Simulation summary

Within PET-OMAD-S (machine-learned potential), Pb3Ge2SeTe4 in R3m, rhombohedral is found to have a volume of 29.2 Å³ per atom.
Within DFT-HSE06, Ga2Hg2O5 in R3m, rhombohedral is found to have a volume of 12.8 Å³ per atom.
SnCdAg2Br6 in R3, rhombohedral was studied in AM05, where its volume equals 29.1 Å³ per atom.
TiCuAl2 in P4mm was studied in DFT-r2SCAN, where its volume equals 14.7 Å³ per atom.
Within DFT (LDA), HgSrSi in P6_3/mmc, hexagonal (under uniaxial strain of +0.8% in the [0001] direction) is found to have a volume of 24.1 Å³ per atom.
HgMg3Te4 in P-43m, cubic (external pressure of 2 GPa) was studied in DFT-r2SCAN, where its volume equals 32.6 Å³ per atom.
Within PET-OMat-S (machine-learned potential), AlCuNi2 in I4/mmm, tetragonal ((001) plane strained biaxially by -1%) is found to have a volume of 11.5 Å³ per atom.
Within PET-OMat-S (machine-learned potential), Cu2Ge in Fm-3m, cubic is found to have a volume of 15.3 Å³ per atom.
Sn8Au2PdNi in I4/mmm, tetragonal was studied in DFT-PBEsol, where its volume equals 22.9 Å³ per atom.
Zn3BeSe2Te2 in Pmm2, orthorhombic was studied in DFT-HSE06, where its volume equals 24.3 Å³ per atom.
Within DFT-r2SCAN, Al3Co4Si in Im-3m, cubic is found to have a volume of 11.0 Å³ per atom.
Within DFT-PBEsol, InNaS2 in R3m, rhombohedral is found to have a volume of 21.1 Å³ per atom. Measurements on InNaS2 (R-3m) find a volume of 20.76 Å³/atom (diffraction).
Within HISS, ScMnCuPt in F-43m is found to have a volume of 16.3 Å³ per atom.
Within r²SCAN-L, ZnSn2PbS4 in Cm, monoclinic is found to have a volume of 25.5 Å³ per atom.
Within r²SCANh, Ga3AlBP5 in R3m is found to have a volume of 18.6 Å³ per atom.
ZrRb2ClI3Br2 in Cm, monoclinic was studied in DFT-PBEsol, where its volume equals 37.1 Å³ per atom.
Within rMS-RPBEl, Zn2MgSe2Te in P3m1, trigonal is found to have a volume of 26.7 Å³ per atom.
HfNbTiN3 in P312 was studied in PET-OMat-S (machine-learned potential), where its volume equals 11.2 Å³ per atom.
Ag2Au in I4/mmm (+2% biaxial strain in the (001) plane) was studied in MACE-MPA-0 (machine-learned potential), where its volume equals 18.1 Å³ per atom.
Zn3PdRh2 in P4/mmm, tetragonal was studied in HSE12s, where its volume equals 13.6 Å³ per atom.
Sn2CP4 in Aea2, orthorhombic was studied in vdW-DF2, where its volume equals 28.9 Å³ per atom.
Co2MnAl in P4/mmm was studied in GAM (remark: doubtful), where its volume equals 11.9 Å³ per atom.
GaCuNiRh in F-43m, cubic was studied in DFT-PBEsol, where its volume equals 12.2 Å³ per atom.
Li3Sb in Fm-3m was studied in DFT-PBEsol, where its volume equals 17.1 Å³ per atom. Experiment gives Li3Sb (Fm-3m) a volume of 17.64 Å³/atom (diffraction).